First-principles data

[HSEsol] Al2ZnNiSr in I4mm: lowest optical-branch frequency at the BZ center (negative for an imaginary mode) = 116.0 1/cm
[DFT-HSE06] Al2BN2P in Imm2, at the lattice parameters of Ga2BN2P: calculated smallest valence-to-conduction band gap at the same k-point = 2.418 eV
[MACE-MPA-0 (machine-learned potential)] CuK4RbO2Te in P4/mmm: lowest optical-branch frequency at the BZ center (negative for an imaginary mode) = 53.81 1/cm
[DFT-r2SCAN] TiZn2Si in P4/mmm: basal-plane ρλ = 13.35 10⁻¹⁶ Ω m², ρ_0λ along c = 18.98 10⁻¹⁶ Ω m²
[DFT-PBEsol] Co2TaTiSi2 in Amm2 (remark: without LO-TO splitting): highest phonon wavenumber at q = 0 (without LO–TO splitting) = 431 1/cm
[DFT-r2SCAN] AuLaS3 in P21/m: static dielectric constant = 12.6
[DFT-PBEsol] SnInCu6 in Fm-3m: electron-phonon resistivity at 300 K = 5.8 micro-ohm cm
[DFT-HSE06] Li4BaAs2 in R-3m: calculated smallest valence-to-conduction band gap at the same k-point = 1.794 eV
[DFT-r2SCAN] BaZrS3 in R-3c: E_f = -2.16 eV atom⁻¹
[DFT-r2SCAN] NiIrW2 in Pmm2, +3% [100] uniaxial strain, lateral dimensions fixed: average nearest-neighbor distance = 2.687 Å, shortest center-to-vertex distance in the W coordination polyhedron = 2.675 Å, longest center-to-vertex distance in the W coordination polyhedron = 2.835 Å
[DFT-HSE06] NaVI3 in P63/mmc (remark: not the ground state): E_f = -1.18 eV atom⁻¹
[DFT-HSE06] Zn2MgSSe2 in I-4m2, +2% (100) biaxial strain: calculated band gap E_g = 2.80 eV
[DFT-PBEsol] Mo2YLaN6 in Pm, +2.4% [001] uniaxial strain, lateral dimensions fixed (remark: doubtful): one-third of the trace of the high-frequency dielectric tensor = 8.092, orientationally averaged refractive index in the long-wavelength limit = 2.845
[DFT-r2SCAN] ordered Sn0.2Si0.8 in R-3m, at the lattice parameters of GeSi4: near-Fermi-level density of states (DOS, window half-width ≈ 0.2 eV) = 0.055 states/eV per atom
[vdW-DF2] CuRh2Mg3 in P4/mmm: near-Fermi-level density of states (DOS, window half-width ≈ 0.2 eV) = 0.370 states/eV per atom, G_Hill = 41.01 GPa, Young's modulus (Voigt–Reuss–Hill average) = 105.9 GPa, elastic stiffness c11 = 123.1 GPa, elastic stiffness c12 = 72.95 GPa, elastic stiffness c13 = 58.55 GPa
[DFT (LDA)] In4GaAs3Sb2 in R3m, +1% biaxial strain in the (11-20) plane: calculated band gap E_g = 0.00 eV
[PET-OMat-S+D3(BJ) (machine-learned potential)] InSbS3 in Cmc21: lowest optical-branch frequency at the BZ center (negative for an imaginary mode) = 34.86 1/cm
[PBEsol+D3] F in R-3m, P = 4.5 GPa: mean atomic volume = 11.2 Å^3/atom
[DFT-HSE06] SrSb2Sc2O7 in R32: calculated band gap E_g = 4.45 eV
[DFT-HSE06] NbZr3N4 in Pm-3m: mean atomic volume = 11.5 Å^3/atom
[DFT-HSE06] HgMg2N2 in C2/m: calculated smallest valence-to-conduction band gap at the same k-point = 2.573 eV, G_Hill = 36.71 GPa, Young's modulus (Voigt–Reuss–Hill average) = 96.17 GPa, Poisson's ratio (Voigt–Reuss–Hill average) = 0.310, polycrystalline longitudinal sound velocity = 4.643 km s⁻¹, polycrystalline shear wave velocity = 2.436 km s⁻¹
[DFT-r2SCAN] GeCu2O4 in Fddd, +2% biaxial strain in the (110) plane: largest single-site spin moment (m_max) = 0.683 μ_B, E(ε) − E(0) = 4.388 meV/atom, mean in-plane stress (negative in compression) = 3.190 GPa; vs expt.: unstrained GeCu2O4 (I41/amd): ordered moment 0.89 μB (for Cu, 2 K, neutron powder diffraction)
[DFT-PBEsol] Ca6STeSe4 in C2/m: E_f = -1.99 eV atom⁻¹
[HSE12s] ordered In0.5Ga0.5S in Pmn21: calculated smallest valence-to-conduction band gap at the same k-point = 2.660 eV